At the DFT (PBEsol) level, the (0001) surface of CaIn2Bi2 (space group P63/mmc) (9.2 Å film) shows a surface energy γ of 0.6 J m⁻². At the r2SCAN+D3(BJ) level, ZrVI6 (zirconium vanadium iodide) (space group #162) (remark: not the ground state) shows a largest on-site spin moment of 2.647 μB. According to r2SCAN meta-GGA, the V_Ge^0 defect in CuGePSe (space group #160) (28-atom cell, from the pure elements) has a formation enthalpy of 1.9 eV. According to DFT (PBEsol), the V_Na^0 defect in Na3PoF (space group #221) (40-atom cell) has a calculated maximum bandgap in the neighbourhood of the Fermi energy of 1.389 eV and a calculated energy separation between the highest filled and lowest empty states of 0.000 eV. At the DFT-LDA level, the Hg_Al defect in AgCd2AlS4 (silver cadmium aluminum sulfide) (space group #121) (1 in 4) (remark: doubtful: the moment doesn't fit the electron count, so bands are partly filled on this k-mesh) shows a net magnetic moment of the simulation cell (spin only) of 0.574 μB and a largest on-site spin moment of 0.079 μB. According to SevenNet-0 (machine-learned potential), a neutral O interstitial in IrO3 (space group R-3c) (32-atom cell, O-rich) has a formation enthalpy of 1.6 eV. At the vdW-DF2 level, the Al_Si defect in ordered LaRuGe0.5Si0.5 (space group #99) (1 in 4) shows a mean density of states in a window of roughly ±0.4 eV centred on E_F of 0.721 states/eV per atom. According to r2SCAN+rVV10, ordered WS0.5Te1.5 (space group #157) has a lattice parameter a of 5.955 Å and a length of lattice vector c of 27.66 Å. According to r2SCAN meta-GGA, Si5C7 (space group #25) has a lattice parameter a of 2.939 Å, a unit cell dimension b of 3.011 Å and a length of lattice vector c of 13.30 Å. At the HSE06+D3 level, SiP (space group #160) shows a calculated E_g (direct) of 2.791 eV and an orientationally averaged effective hole mass (harmonic average) of 0.449 m0. When SiP (Cmc21) is measured, the band gap is 1.71 eV. According to AM05, a (10-10) slab of Mg4Pd2Ag3 intermetallic (space group #164) (15.6 Å film) has a mean density of states in a window of roughly ±0.2 eV centred on E_F of 0.369 states/eV per atom. According to DFT (PBEsol), BaAg2IrF8 (barium silver iridium fluoride) (space group #10) has a mean density of states in a window of roughly ±0.4 eV centred on E_F of 0.477 states/eV per atom, a spin polarization near the Fermi level of -37.40 % and a largest on-site spin moment of 0.475 μB.